Simulation summary

## Hg4S3Te (I-42m), Fmm2 order
Stillinger-Weber (force field) results
S-wave velocity of the polycrystalline material: 1.626 km/s
Debye temperature Θ_D from the average sound velocity: 181.3 K

## α-SnCsBr₃, (111) plane strained biaxially by -1.2%
PBEsol results
atomic volume: 38 A^3/atom

## Bi₂Te₃ (R3̄m, #166), (0001) plane strained biaxially by -1.6%
PET-OMAD-S+D3(BJ) (machine-learned potential) results
atomic volume: 31 A^3/atom
experiment: unstrained Bi2Te3 (R-3m): volume = 33.87 Å³/atom (diffraction)

## chalcopyrite GaAgS₂, (001) plane strained biaxially by +2%
PET-OMAD-S+D3(BJ) (machine-learned potential) results
atomic volume: 20 A^3/atom
experiment: unstrained GaAgS2 (I-42d): volume = 21.15 Å³/atom (diffraction)

## ScGe2SbS5, sheet
PBEsol results
theoretical min. direct gap: 0.851 eV

## Fe₄BaKAs₄ (C2/m, #12), (100) plane strained biaxially by +1.5%
MACE-MPA-0 (machine-learned potential) results
atomic volume: 20 A^3/atom

## AgCuPdSn (R3m), at 12 GPa
r²SCAN results
dilatation ΔV/V: -7.654 %

## Cu₅As (R32, #155)
SevenNet-l3i5 (machine-learned potential) results
lowest q = 0 optical phonon frequency ν_opt (minus sign if imaginary): 81.24 1/cm

## delta-MoC
AM05 results
bulk modulus B_0: 365 GPa

## GaScYN₃ (P3m1, #156), (0001) plane strained biaxially by -3.6%
HSE06 results
theoretical min. direct gap: 2.585 eV

## 10H-ZnS (P63mc), -1.5% uniaxial strain along [11-20]
r²SCAN results
theoretical min. direct gap: 2.696 eV
experiment: unstrained ZnS (sphalerite, F-43m): band gap = 3.6 eV (at Γ)

## RuZrSr₂O₆ (I4/m, #87), under uniaxial strain of +3.6% in the [100] direction
AM05 results
electronic DOS in a window of about ±0.2 eV centered on the Fermi energy: 0.287 states/eV per atom
spin polarization P close to the Fermi level: -76.95 %
largest on-site spin moment: 1.292 μB

## rock-salt SnSe (Fm-3m), +0.8% biaxial strain in the (001) plane
r²SCAN results
E(ε) − E(0): 1.469 meV per atom
mean in-plane normal stress in the tension-positive convention: 1.105 GPa

## AuLaSi (I4₁md, #109)
PBE results
ρ_calc: 8.580 g/cm³
average nearest-neighbor distance ⟨d_NN⟩: 2.762 Å
cell parameter a: 4.312 Å
lattice constant c: 15.15 Å
average of the 3 shortest interatomic distances from the Au site: 2.507 Å

## Cr₃Si (Fm3̄m, #225)
PBEsol results
single-crystal elastic constant C12: 198.4 GPa
single-crystal elastic constant C44: 138.8 GPa
largest on-site spin moment: 0.596 μB
Poisson's ratio (Hill): 0.323
aggregate compressional wave velocity V_P: 7.243 km/s
S-wave velocity of the polycrystalline material: 3.703 km/s
experiment: Cr3Si (Pm-3n): Poisson's ratio = 0.286

## Fe₂SSe (P6̄m2, #187)
r2SCAN+SOC results
electronic DOS in a window of about ±0.2 eV centered on the Fermi energy: 0.876 states/eV per atom
average v_F: 2.635 10⁵ m/s